DFT results

Crystal  Space group  System  Theory  Remark  Result  expt.
α-cristobalite SiO2(101) with 4.9 Q³ silanols/nm²  -  C atom (in C13H17Hf; bonded to 3 H and C; one of 2 alike) of the adsorbed product of the step O-H* + Hf(MeCp)2Me(OMe) → O-Hf(MeCp)2Me* + MeOH, areal coverage of 0.61 per square nanometer  r²SCAN on r²SCAN+rVV10 geometries  the product may have lower forms  ground-state Bader charge of C -0.01 e; QTAIM charge of C in the presence of the core hole, including the hole's charge -1.15 e; adsorbate Bader electron gain in the core-hole state (overstates charge transfer) 0.05; max–min spread in initial-state C 1s chemical shifts among like atoms 0.35 eV  -
single Co adatom on suspended graphene with one C vacancy, biaxially stretched by 4%  -  -  r²SCAN+rVV10  this method missed its lab check  maximum binding energy over all sites, relative to the free atom (positive = bound) 7.80 eV; penetration transition-state energy vs. free atom -6.24 eV; energy at the most stable site relative to bulk Co -2.91 eV; transition-state energy of through-layer migration, bulk cobalt as reference -1.35 eV; most favorable site energy, adatom on the perfect sheet as reference -6.65 eV; energy at the through-sheet saddle point with respect to an adatom on the defect-free sheet -5.08 eV  -
P42/nmc-phase ZrO2 (tetragonal)  -  polar-phase (101) in-plane lattice, ε_∥ = -3%, this phase in its lowest-energy epitaxial orientation  PBEsol  the same calculation in r2SCAN+rVV10 missed its lab check  ⟨ε^S⟩, static relative permittivity 36.6; static permittivity normal to the film at fixed strain, with its fourfold axis at about 45° to the film's normal 39.5; lowest principal static dielectric constant at constant strain 18.8; ε_2^S (static, ε_1^S ≤ ε_2^S ≤ ε_3^S, principal values) 38.5; largest eigenvalue of the static dielectric tensor at fixed strain 52.5  -
gaseous BBr3⁻  -  doublet, anion of: boron tribromide  ωB97X-D3(BJ)  -  central atom–ligand distance d(B–Br) 2.004 angstrom; θ(Br–B–Br) 112 degrees  -
amorphous Si3N4, surface groups: 4.3 NH2/nm² + 4.3 NH/nm²  -  reaction N-H* + HfCp(OMe)3 → N-Hf(C5H5)(OMe)2* + MeOH (HfCp(OMe)3 = (cyclopentadienyl)trimethoxohafnium), supercell area of 1.16 nm²  rev-vdW-DF2//r²SCAN+rVV10  r2SCAN+rVV10 missed its lab check on barriers; its edge-sharing tetrahedra may be unusually reactive; one patch of a glass that a learned potential made; the slab has a lower form  activation barrier relative to the adsorbed state 0.65 eV; TS energy relative to separated reactants -0.38 eV  -
intermediate of the gas-phase ligand exchange Nb((CH3)3CN)(N(CH3)2)3 + SiH2Cl2 → Nb((CH3)3CN)(N(CH3)2)2Cl + SiH2ClN(CH3)2  -  singlet state, off-pathway, with both old and new bonds present  ωB97M-V//ωB97X-D3(BJ)  not checked against measurements  relative enthalpy ΔH at 298 K (isolated reactants taken as zero) -44.8 kJ/mol  -
wurtzite-type AlN containing O at 6.25% of anion sites and charge-balancing cation vacancies at 2.08% of cation sites  -  variable-cell relaxation to zero stress, Al47N45O3 supercell, single-domain state  HSE06  not checked against measurements  elastic stiffness constant C11 389 GPa; elastic stiffness constant C12 135 GPa; elastic stiffness constant C13 107 GPa; elastic stiffness constant C33 361 GPa; elastic stiffness constant C44 118 GPa  -
4H-SiC(0001) with all other sites capped by H  -  reaction C2H4(g) → C2H4* (addition to dangling bonds; one C atom bonds to the bare site) at a bare Si atom, Si-H at a neighbouring site, 0.98 nm² periodic surface cell  ωB97M-V//r²SCAN+rVV10  not checked against measurements  ΔE_ads before reaction (negative if bound) -0.23 eV; energy of the product relative to the separated reactants -1.10 eV  -
Si(110):H (1 H per top Si)  -  etch step (*Si)(*SiH)2SiH + HBr(g) → (*SiH)2SiHBr + *SiH (HBr breaking the Si-Si back bond), in-plane cell area of 1.25 nm²  r²SCAN+rVV10  its k-points omit Γ, so the gap may be too wide  vacuum-aligned HOMO level of the starting slab -5.31 eV; E_LUMO (slab, before reaction, vs. vacuum) -3.23 eV  -
Al3Sc(111)/Cl/Al3Sc(111) contact (L1_2 leads, 3.5 Cl atoms/nm²)  -  bottom layer named first, in-plane close-packed rows parallel, upper lead aligned with lower lead  r2SCAN  this method missed its lab check; an idealized interface  work of separation along the weakest cleavage plane 1.20 J/m^2  -
gas-phase reaction BMe2(acac) → BMe(acac) + Me  -  acac: acetylacetonato  CCSD(T)//PBE0-D3(BJ)  not checked against measurements  bond dissociation enthalpy (BDE) at 298 K 221.2 kJ/mol  -
amorphous oxide with a metal composition of In:Ga:Zn = 2:3:1  -  O atom (neighbours Zn at 1.95 Å (which has 4 O), In at 2.09 Å (4 O), In at 2.14 Å (5 O), In at 2.24 Å (7 O); 3.15 Å from the defect) at an O vacancy (charge +1; the missing O was bonded to 2 In, 1 Ga and 1 Zn; nearest metals Zn at 1.6 Å, In at 1.9 Å, In at 2.4 Å, Ga at 2.6 Å and Ga at 3.7 Å)  HSE06 on r²SCAN geometries  not checked against measurements; a learned potential made the glass; it may ionize in a larger cell; this form is never the stable one in HSE06  contact hyperfine parameter for O-17 -66.7 MHz; principal ¹⁷O hyperfine coupling constant of smallest magnitude -56.1 MHz; principal ¹⁷O hyperfine coupling constant of intermediate magnitude -56.4 MHz; largest-magnitude ¹⁷O A-tensor principal component -87.6 MHz  -
polar orthorhombic (Pca21) HfO2 with Y on 12.5% of the cation sites and Ta on 12.5% of the cation sites  -  stress-free, one quasi-random Hf24Y4Ta4O64 cell, uniform polarization reversal through the tetragonal structure  r2SCAN  not checked against measurements  switching barrier E_b 54.2 meV per formula unit; reaction energy of polarization switching, E_final − E_initial, without dopant rearrangement -2.5 meV per formula unit; spontaneous polarization P_s (half the switched charge along c) 50.8 μC/cm2  -
CHCHCHCC on Cu(111)  -  -  optB88-vdW//rev-vdW-DF2  the same calculation in rev-vdW-DF2 missed its lab check  formation energy referenced to gas-phase CH4 and H2 7.84 eV  -
gas-phase dissociative ionization e⁻ + BMe(NH2) → BMe⁺ + NH2 + 2 e⁻  -  -  CCSD(T)//ωB97X-D3(BJ)  not checked against measurements  thermochemical threshold E_th(0 K) 13.30 eV  -
LaIrIn5  P4/mmm  -  r2SCAN  -  lattice constant a 4.716 angstrom; unit-cell edge length c 7.626 angstrom  a = 4.69 Å (single crystal, single-crystal X-ray diffraction)